When ReYBa2O6 (Fm-3m) is measured, the ordered moment is 0.47 μB (powder, for Re, 6 K, elastic neutron scattering).
Task: estimate the r2SCAN result for double perovskite ReYBa$_{2}$O$_{6}$ (remark: the magnetic order is undecided).
Answer: maximum local moment m$_{max}$ 0.92 Bohr magnetons, magnetic polarization J 0.16 T, spin polarization ratio at the Fermi energy (absolute value) 100 % and FM stabilisation energy against the most favourable competing order 2 meV per magnetic atom

Task: estimate the optB86b-vdW result for trigonal Hf$_{3}$LiTe$_{6}$ (space group P$\bar{3}$m1).
Answer: ρ 7.86 g/cm^3, E$_{hull}$ (compound itself excluded from the hull) 11 meV per atom and N(E$_{F}$) 0.33 per eV per atom

Q: What does r2SCAN give for hexagonal Al$_{3}$PtY$_{3}$Ge$_{2}$ (space group P$\bar{6}$2m)?
A: The minimum over directions of the r2SCAN phonon-limited resistivity ρ at 300 K is 70.39 uOhm cm, the resistivity anisotropy ρ$_{max}$/ρ$_{min}$ (r2SCAN) is 1.36, the phonon-limited resistivity at 77 K from the Ziman formula (r2SCAN) is 12.00 uOhm cm, the r2SCAN phonon-limited TCR at 300 K is 0.364 % per K, the electron transport lifetime τ$_{tr}$ at 300 K (Drude model, r2SCAN) is 6.4 fs and the ħω_p (r²SCAN) is 3.15 eV.

Task: estimate the r2SCAN result for cubic TaTl$_{3}$S$_{4}$ (space group I$\bar{4}$3m).
Answer: ρ 6.59 g/cm^3, E$_{hull}$ (compound itself excluded from the hull) -53 meV per atom and cohesive energy per atom 4.07 eV atom⁻¹